First-principles data

We ran EAM (force field) on Al₂NiTi [P3m1] and found that its bulk modulus is 80 GPa. When Pt₃SeTe₅ [P31m] is calculated with PET-OMAD-S (machine-learned potential), the bulk modulus is 58 GPa. When NbTaTi [I4mm] is calculated with DFT-PBEsol, the bulk modulus is 159 GPa. We ran DFT-r2SCAN on SrCaS4 [P4/nbm] and found that its bulk modulus is 57 GPa. We ran SevenNet-l3i5 (machine-learned potential) on Hf₄Lu₂C₃N₃ [P2/m] and found that its bulk modulus is 213 GPa. When Ni₃Ti₂ [Cmcm] is calculated with DFT-PBEsol, the bulk modulus is 183 GPa. We ran MACE-MPA-0 (machine-learned potential) on TiCu7Au2 [C2/m] and found that its bulk modulus is 136 GPa. We ran PET-OMat-S (machine-learned potential) on Y₄BS₃ [Cmmm] and found that its bulk modulus is 85 GPa. We ran DFT-PBEsol on AlAu₂Pd₃ [Cmmm] and found that its bulk modulus is 182 GPa. When Cs3RbBr4F4 [Amm2] is calculated with DFT-HSE06, the bulk modulus is 17 GPa. When AlScY₂N₄ [I4̄] is calculated with PET-OMat-S (machine-learned potential), the bulk modulus is 131 GPa. When chalcopyrite AlAgSe₂ is calculated with DFT-PBEsol, the bulk modulus is 62 GPa. When Mg₂KRbSb₂ [P4mm] is calculated with PET-OMAD-S (machine-learned potential), the bulk modulus is 22 GPa. We ran MACE-MPA-0 (machine-learned potential) on Cr₂Nb₂V₃ [C2/m] and found that its bulk modulus is 195 GPa. When SrAuP [P-6m2] is calculated with MACE-MPA-0 (machine-learned potential), the bulk modulus is 64 GPa. When LiNbO3-type ZnSnO3 [R3c] is calculated with SevenNet-0 (machine-learned potential), the bulk modulus is 169 GPa. When IrCs₂ClBr₅ [I4mm] is calculated with MACE-MPA-0 (machine-learned potential), the bulk modulus is 10 GPa. When AgPd₂Ti₂ [P4/mbm] is calculated with EAM (force field), the bulk modulus is 118 GPa. When Zr3TiFe4H4 [Fmm2] is calculated with DFT-PBEsol, the bulk modulus is 159 GPa. We ran PET-OMat-S (machine-learned potential) on VTa₂O₆ [P3̄1m] and found that its bulk modulus is 121 GPa. When B1 KH is calculated with DFT (LDA), the bulk modulus is 18 GPa. In experiments on KH (Fm-3m), the bulk modulus is 15.6 GPa (powder, high-pressure X-ray diffraction). When K2Sb2STe2Se [P1] is calculated with PET-OMat-S (machine-learned potential), the bulk modulus is 11 GPa. We ran DFT-PBEsol on FrZnBi [P-6m2] and found that its bulk modulus is 22 GPa. When Cd₄SeS₃ [Amm2] is calculated with Stillinger-Weber (force field), the bulk modulus is 59 GPa. When ZnCoMn₂ [P4mm] is calculated with MACE-MPA-0 (machine-learned potential), the bulk modulus is 105 GPa. We ran MACE-MPA-0 (machine-learned potential) on FeHfB₄ [Cmmm] and found that its bulk modulus is 302 GPa. We ran MACE-MPA-0 (machine-learned potential) on Ti4CuPt3Al8 [I4/mmm] and found that its bulk modulus is 147 GPa. When YPtZnAl2 [I4mm] is calculated with DFT-PBEsol, the bulk modulus is 107 GPa. We ran SevenNet-0 (machine-learned potential) on Zn₃Cd₂MgO₆ [P31m] and found that its bulk modulus is 114 GPa. When Bi₅Se₈ [F4̄3m] is calculated with PET-OMat-S (machine-learned potential), the bulk modulus is 26 GPa. When Pt₂MnO₆ [P3̄1m] is calculated with rev-vdW-DF2, the bulk modulus is 75 GPa. We ran DFT (LDA) on CoSiGe [F4̄3m] and found that its bulk modulus is 157 GPa.